Computed values

| Compound | Space group | System | Theory | Remark | Result | measured |
|---|---|---|---|---|---|---|
| orthorhombic ZrGeO4 | Cmmm | - | SCAN | - | hole conductivity effective mass (directional harmonic mean) 1.689 m0 | - |
| orthorhombic YIn2GaSb4 | Pmm2 | - | MACE-MPA-0 (machine-learned potential) | - | volume 27.5 Å^3/atom | - |
| hexagonal MoCrTe4 | P-6m2 | - | vdW-DF-cx | - | magnetic moment per atom 0.34 μB per atom | - |
| tetragonal RbZr2PCl6 | P4/mmm | - | LDA | doubtful: it includes the strain energy of another functional's geometry | E_f -1.22 eV/atom | - |
| cubic TlO4I | F-43m | - | PBEsol | doubtful | hole conductivity effective mass (directional harmonic mean) 2.885 m0 | - |
| B2 RuAl | Pm-3m | -1.2% uniaxial strain along [110] | PBE | without LO-TO splitting | highest-frequency Γ mode without LO–TO splitting 320 cm⁻¹ | - |
| NbPt3S6Se2 | P2/m | -1% biaxial strain in the (100) plane | PBE+D3(BJ) | - | volume 18.6 Å^3/atom | - |
| TaVMo2Se8 | - | two-dimensional structure | r2SCAN | - | average DOS within approximately ±0.2 eV of the Fermi level 0.265 states/eV per atom; spin polarization near E_F -33.51 %; largest local spin magnetic moment μ_spin 1.036 Bohr magnetons | - |
| YBr3 | Pm-3m | - | PET-OMat-S (machine-learned potential) | - | bulk modulus K 29 GPa | - |
| hexagonal MoReSe4 | P-6m2 | - | LDA | doubtful: it includes the strain energy of another functional's geometry | E_f -0.42 eV/atom | - |
| Mn2PCl | P3m1 | no spin | LDA | doubtful: it includes the strain energy of another functional's geometry | ΔE vs. FM start -262.4 meV per Mn atom | - |
| high cristobalite (SiO2) | - | - | MS2 | doubtful | hole conductivity effective mass (directional harmonic mean) 1.574 m0 | - |
| tetragonal Zn3SSe2 | P4/nmm | - | LDA | - | E_f -0.51 eV/atom | - |
| AlSb | - | - | PBE+D3(BJ) | - | volume 29.2 Å^3/atom | volume = 28.86 Å³/atom (diffraction) |
| cubic TiSi2 | Fm-3m | - | r2SCAN | - | Fermi-level density of states 1.295 states/eV per atom; Fermi-surface average of v_F 3.350 10⁵ m/s | - |
| rhombohedral GaSb | R-3m | at 2 gigapascals | PBEsol | - | density ρ 5.736 g/cc; mean distance to the closest neighbouring atom 2.525 Å; shortest interatomic distance involving Ga 2.427 Å | GaSb (zincblende, F-43m) at ambient pressure: density = 5.62 g/cm³ |